Compound  Symmetry  System  Functional  Remark  Result  experiment
MnFeBi intermetallic  P-62m  -  r2SCAN  -  mass density 9.488 g/cm³; average nearest-neighbor distance ⟨dNN⟩ 2.721 Å; cell parameter a 7.476 Å; lattice constant c 3.469 Å; mean bond length between the Bi site and its 9 nearest neighbours 2.818 Å  -
copper vanadium oxide (Cu8VO6)  P6_3cm  -  PBE+U  -  formation enthalpy -0.77 eV atom⁻¹  -
vanadium tungsten molybdenum sulfide (V2WMoS8)  P-6m2  -  RPBE  doubtful: it includes the strain energy of another functional's geometry  formation enthalpy -0.75 eV atom⁻¹  -
indium aluminum sulfide (InAlS3)  R32  -  PBE+D3  -  formation enthalpy -0.88 eV atom⁻¹  -
WZrS3Se  P3m1  external pressure of 4 GPa  PBEsol  -  theoretical energy gap 0.00 eV  -
HgSiNP  P3m1  -  PBE  -  formation enthalpy 0.16 eV atom⁻¹  -
CuGaS2  R-3m  -3% biaxial strain in the (0001) plane  r2SCAN  -  theoretical energy gap 0.00 eV  unstrained CuGaS2 (chalcopyrite, I-42d): band gap 2.53 eV (298 K, direct)
Ti4CrFe2Ir intermetallic  R3m  -  r2SCAN  -  theoretical energy gap 0.00 eV  -
10H-SiC  P3m1  +3.6% equibiaxial strain in (0001)  GFN1-xTB (tight binding)  -  volume per atom 12.0 Å3/atom  unstrained SiC (P3m1): volume 10.34 Å³/atom (diffraction)
Mg2SSe  P-4m2  -  revPBE  doubtful  orientationally averaged effective hole mass (harmonic average) 0.657 m0  -
rhombohedral KAsF6  R-3  -  LDA  -  elastic stiffness c33 83.89 GPa; elastic stiffness c44 13.17 GPa; VRH Poisson's ratio 0.279; longitudinal sound speed in the polycrystalline material 4.017 km/s; S-wave velocity of the polycrystalline material 2.223 km/s; Debye temperature derived from elastic moduli 319.4 K  -
BaMnAsBi  I-4m2  at the lattice parameters of BaMnSbBi  LDA  -  net magnetization 0.00 μ_B/atom  -
indium gallium aluminum nitride (In4GaAlN6)  Cm  -2.4% axial strain in the [100] direction  PBEsol  -  conduction-band effective mass 0.08 m0  -
Sb4Ga3AlN8  P3m1  -  PBEsol  -  mass density 5.788 g/cm³; average nearest-neighbor distance ⟨dNN⟩ 2.027 Å; cell parameter a 3.211 Å; lattice constant c 26.84 Å; mean bond length between the Sb site and its 4 nearest neighbours 2.379 Å  -
palladium platinum telluride (PdPt2Te3)  Cmc2_1  -  PBE  doubtful  formation enthalpy -0.22 eV atom⁻¹  -
lithium germanide (LiGe)  Immm  -  r2SCAN  -  density of electronic states g(E) within roughly 0.2 eV on either side of the Fermi level 0.158 states/eV per atom; average electron speed at the Fermi level 6.543 10⁵ m/s  -